DFT results

We ran DFT-r2SCAN on Zr5B4 (space group Immm) and found that its V/N is 14.7 Å³ per atom.

We ran DFT-r2SCAN on Zn3WO6 (space group C2/c) and found that its V/N is 11.4 Å³ per atom.

We ran DFT-r2SCAN on Zr5TiN2 (space group P-6m2) and found that its V/N is 17.5 Å³ per atom.

We ran r2SCAN+U on Cr2Nb3WO12 (space group I4_1md) and found that its V/N is 11.2 Å³ per atom.

We ran r2SCAN+rVV10 on Sn2SiO4 (space group P-1) and found that its V/N is 15.6 Å³ per atom.

When AuSbF2 (space group I4/mcm) is calculated with r2SCAN+rVV10, the V/N is 22.1 Å³ per atom.

We ran DFT-r2SCAN on Cr2CAs (space group R-3m) and found that its V/N is 12.1 Å³ per atom.

We ran r2SCAN+U on 1T-MnO2 and found that its V/N is 11.1 Å³ per atom. Measurements on MnO2 (P42/mnm) find a volume of 9.25 Å³/atom (diffraction).

When ReRuIr2 (space group P-6m2) is calculated with DFT-r2SCAN, the V/N is 14.1 Å³ per atom.

When Fe2AlSb (space group P3m1) is calculated with r2SCAN+rVV10, the V/N is 17.4 Å³ per atom.

We ran DFT-r2SCAN on RuPd15Be16 (space group Fm-3m) and found that its V/N is 11.1 Å³ per atom.

When Mn(BF4)2 (space group Pnma) is calculated with r2SCAN+U, the V/N is 11.5 Å³ per atom. In experiments on it, the volume is 11.58 Å³/atom (diffraction).

We ran r2SCAN+rVV10 on SnWO3 (space group P-1) and found that its V/N is 15.3 Å³ per atom.

We ran r2SCAN+rVV10 on TiSeF8 (space group I-4) and found that its V/N is 15.2 Å³ per atom.

We ran DFT-r2SCAN on ScAl3N4 (space group Cm) and found that its V/N is 11.3 Å³ per atom.

When LaAl4Si3 (space group P-3) is calculated with DFT-PBEsol, the V/N is 20.6 Å³ per atom.

We ran r2SCANh on Rh(NO2)3 (space group R-3) and found that its V/N is 11.4 Å³ per atom.

We ran r2SCAN+rVV10 on KrF2 (space group P2_1/c) and found that its V/N is 17.4 Å³ per atom.

When Ca4BiSbTe (space group I2_12_12_1) is calculated with optB86b-vdW, the V/N is 30.3 Å³ per atom.

When Sm2Co2Si2B (space group C2/m) is calculated with DFT-r2SCAN, the V/N is 16.3 Å³ per atom.

When Sr4CaSi2 (space group Pmc2_1) is calculated with DFT-r2SCAN, the V/N is 35.2 Å³ per atom.

We ran DFT-r2SCAN on YZn4Ge2 (space group P-3m1) and found that its V/N is 19.4 Å³ per atom.

We ran r2SCAN+U on BaCoPtO4 (space group P-1) and found that its V/N is 13.8 Å³ per atom.

When Sc3In2N5 (space group C2/m) is calculated with DFT-r2SCAN, the V/N is 11.9 Å³ per atom.

When Zr3MoN6 (space group Ia-3) is calculated with DFT-r2SCAN, the V/N is 12.5 Å³ per atom.

When Tl5PbSi3 (space group I4/mmm) is calculated with DFT-r2SCAN, the V/N is 26.2 Å³ per atom.

When CrPt5Ge6 (space group P2_1/m) is calculated with DFT-r2SCAN, the V/N is 16.3 Å³ per atom.

We ran DFT-r2SCAN on Ba4CuInBi4 (space group P2_1) and found that its V/N is 38.8 Å³ per atom.

When La2Zn2BN3 (space group Immm) is calculated with DFT-r2SCAN, the V/N is 17.0 Å³ per atom.

When MgB12H9 (space group P-3m1) is calculated with r2SCANh, the V/N is 10.5 Å³ per atom.

When ZrNb2O7 (space group Pmmm) is calculated with r2SCAN+rVV10, the V/N is 12.2 Å³ per atom.

When Mn4N3 (space group C2/m) is calculated with DFT-r2SCAN, the V/N is 10.3 Å³ per atom.